{"formula": "YCdRbBr5Cl", "sg": "P1, #1", "case": "-1% uniaxial strain along [001]", "xc": "DFT-PBEsol", "volume [Å^3/atom]": 36}
{"formula": "2H-AlAgO2", "case": "+1% uniaxial strain along [0001]", "xc": "PBEsol+D3(BJ)", "remark": "without LO-TO splitting", "highest optical phonon frequency at Γ [1/cm]": 793, "expt.": "unstrained AlAgO2 (3-layer polytype, R-3m): highest zone-centre phonon 711 cm⁻¹ (powder, Raman)"}
{"formula": "SrGaSi", "sg": "Pmmm", "xc": "hybrid DFT (HSE06)", "DOS near EF (about ±0.2 eV) [states/eV per atom]": 0.305, "Voigt–Reuss–Hill shear modulus [GPa]": 45.42, "Young's modulus (Voigt–Reuss–Hill average) [GPa]": 107.5, "Poisson's ratio from the Hill-averaged bulk and shear moduli": 0.183, "aggregate compressional wave velocity VP [km s⁻¹]": 5.237, "aggregate shear-wave velocity VS [km s⁻¹]": 3.261}
{"formula": "Cd2Ca2AsS2Cl", "sg": "Imm2, #44", "xc": "DFT-PBEsol", "volume [Å^3/atom]": 23}
{"formula": "NiCo4", "sg": "Immm, #71", "case": "+2.4% biaxial strain in the (100) plane", "xc": "DFT (r2SCAN)", "DOS near EF (about ±0.2 eV) [states/eV per atom]": 0.889, "spin polarization near the Fermi level [%]": -69.20, "largest on-site spin moment [Bohr magnetons]": 2.000, "E_strain [meV/atom]": 16.45, "⟨σ∥⟩ (tension positive) [GPa]": 9.809}
{"formula": "Pb2MgI6", "sg": "P-31m", "xc": "rVV10", "CBM effective mass [mₑ]": 0.38}
{"formula": "GaAl3PSb3", "sg": "R3m", "xc": "hybrid DFT (HSE06)", "remark": "doubtful", "calculated minimum vertical band gap [eV]": 0.224}
{"formula": "AuSrGe3", "sg": "I4mm, #107", "xc": "PET-OMAD-S (machine-learned potential)", "remark": "without LO-TO splitting", "highest optical phonon frequency at Γ [1/cm]": 216}
{"formula": "MgI2", "sg": "R-3m, #166", "xc": "r2SCAN+D3(BJ)", "calculated minimum vertical band gap [eV]": 4.275}
{"formula": "ordered K0.5Rb1.5PdH2", "sg": "Amm2, #38", "case": "-2.4% uniaxial strain along [010]", "xc": "DFT (r2SCAN)", "E_strain [meV/atom]": 1.541, "σ_uniaxial (tensile > 0) [GPa]": -0.923}
{"formula": "AlKF2Cl2", "sg": "P4/mmm, #123", "xc": "r2SCAN+rVV10", "calculated band gap [eV]": 6.0}
{"formula": "half-Heusler HfCoBi", "sg": "F-43m", "xc": "N12", "softest optical mode frequency at q = 0 (negative if unstable) [1/cm]": 152.1, "mean high-frequency relative permittivity": 20.80, "directionally averaged long-wavelength refractive index": 4.561, "double refraction (ne − no)": 0.000}
{"formula": "TaLaMg2O6", "sg": "C2/m, #12", "xc": "DFT (r2SCAN)", "Mg-site bond length averaged over the 5 nearest neighbours [angstrom]": 2.027}
{"formula": "FeScF6", "sg": "R-3", "case": "on the lattice of FeAuF6", "xc": "DFT (LDA)", "calculated band gap [eV]": 1.1}
{"formula": "CoIn2", "sg": "I4/mcm", "xc": "DFT (r2SCAN)", "remark": "doubtful; without LO-TO splitting", "highest optical phonon frequency at Γ [1/cm]": 237}
{"formula": "SnZrBa2O6", "sg": "I4/m, #87", "xc": "mBEEF", "volume [Å^3/atom]": 15}